Computed values

Formula & Symmetry & Case & Method & Remark & Result & experiment \\
\hline
omega-niobium metal & P6/mmm, #191 & - & DFT-PBE & - & mean Fermi velocity 4.501 10⁵ m/s & - \\
cubic tantalum mononitride & - & - & DFT (LDA) & - & mean Fermi velocity 10.21 10⁵ m/s & - \\
TaWN2 & P4/mmm & on the lattice of TaNbN2 & revTPSS & doubtful & mean Fermi velocity 6.361 10⁵ m/s & - \\
tetragonal NiCu & I4₁/amd, #141 & - & DFT-PBE & - & mean Fermi velocity 2.013 10⁵ m/s; Drude plasma energy (mean over directions) 3.707 eV; Drude plasma energy (in the basal plane) 3.886 eV; Drude plasma energy (along c) 3.318 eV; resistivity times mean free path, ρλ (mean over directions) 12.60 10⁻¹⁶ Ω m²; resistivity times mean free path, ρλ (in the basal plane) 12.52 10⁻¹⁶ Ω m² & - \\
L12 Cu₃Ag & Pm-3m, #221 & (001) biaxial strain, ε∥ = +2%, ε⊥ = 0 & DFT (r2SCAN) & doubtful & mean Fermi velocity 9.018 10⁵ m/s & - \\
rhombohedral CoRu & R-3m, #166 & in the unit cell of CoFe & DFT-PBEsol & - & mean Fermi velocity 4.725 10⁵ m/s; largest spin moment on one atom 0.000 μB & - \\
SnHfGe2 & P-4m2 & - & DFT (LDA) & - & mean Fermi velocity 3.416 10⁵ m/s & - \\
YSn2Pb & P4/mmm & - & DFT-PBE & doubtful & mean Fermi velocity 6.115 10⁵ m/s & - \\
rhombohedral CoFe & R-3m, #166 & - & DFT-PBEsol & - & mean Fermi velocity 2.719 10⁵ m/s; largest spin moment on one atom 2.364 μB & Fe0.5Co0.5 (alloy): ordered moment 2.9 μB (for Fe, neutron diffraction) \\
hexagonal manganese(II) telluride & P6₃/mmc, #194 & under 1 GPa pressure & DFT-PBE & - & mean Fermi velocity 3.270 10⁵ m/s; largest spin moment on one atom 3.735 μB & MnTe (NiAs type, P63/mmc) at ambient pressure: ordered moment 5 μB (for Mn) \\
NiAs-type scandium monotelluride & P6₃/mmc, #194 & biaxially strained by +1% in the (0001) plane & DFT-PBEsol & doubtful & mean Fermi velocity 3.472 10⁵ m/s & - \\
B2 IrAl & - & - & DFT (r2SCAN) & - & mean Fermi velocity 4.197 10⁵ m/s; melting point 2609 K & melting point 2393 K (phase-diagram study by thermal analysis) \\
L12-ordered Au₃Cu & - & - & DFT-PBEsol & - & mean Fermi velocity 8.964 10⁵ m/s; shear modulus (Hill average) 36.23 GPa; Young's modulus (Hill average) 101.5 GPa; elastic constant C11 200.6 GPa; elastic constant C12 155.9 GPa; elastic constant C44 50.15 GPa & - \\
GdAu2 & P6/mmm & at 3 GPa & LDA+U & doubtful & mean Fermi velocity 5.351 10⁵ m/s & - \\
elemental silver & - & - & DFT-PBEsol & - & mean Fermi velocity 14.19 10⁵ m/s; shear modulus (Hill average) 34.86 GPa; Young's modulus (Hill average) 95.27 GPa; elastic constant C11 143.7 GPa; elastic constant C12 106.7 GPa; elastic constant C44 53.24 GPa & shear modulus 29.5 GPa, Young's modulus 83 GPa (fcc), C11 122.2 GPa (single crystal), C12 92 GPa (cubic, 298 K), C44 46.5 GPa (single crystal, 300 K) \\
AuBiO2 & P4mm & on the lattice of AgBiO2 & PBE+D3(BJ) & - & mean Fermi velocity 2.274 10⁵ m/s & - \\
hexagonal bismuth antimonide & P6₃mc, #186 & - & MS2 & - & mean Fermi velocity 3.635 10⁵ m/s; energy relative to the P2/m structure 174.0 meV/atom & - \\
GaAl & R-3m & -2% biaxial strain in the (0001) plane & LDA+SOC & doubtful & mean Fermi velocity 14.03 10⁵ m/s & - \\
tetragonal AgTl & P4/mmm, #123 & - & DFT-PBE & doubtful & mean Fermi velocity 11.70 10⁵ m/s & - \\
hexagonal zirconium mononitride & P6₃/mmc, #194 & -1% uniaxial strain parallel to [0001] & AM05 & doubtful & mean Fermi velocity 4.768 10⁵ m/s & - \\
cubic InSn₃ & Fm-3m, #225 & +1.6% uniaxial strain parallel to [111] & DFT-PBEsol & doubtful & mean Fermi velocity 10.52 10⁵ m/s & - \\
L12 PdPt₃ & - & - & DFT-PBEsol & doubtful & mean Fermi velocity 2.917 10⁵ m/s & - \\
hexagonal indium monotelluride & P6₃/mmc, #194 & - & DFT (r2SCAN) & doubtful & mean Fermi velocity 7.451 10⁵ m/s & - \\
trigonal PdAgCuBi & P3m1, #156 & - & LAK & doubtful & mean Fermi velocity 8.210 10⁵ m/s & - \\